Ca3La3(BO3)5 (P63mc): theory against experiment

### Volume
| source | value | notes |
|---|---|---|
| measured | 11.84 Å³/atom | diffraction |
| measured | 11.81 Å³/atom | 293 K, diffraction |
| r2SCAN | 11.78 Å³/atom | calculated |
| r2SCAN0 | 11.64 Å³/atom | calculated |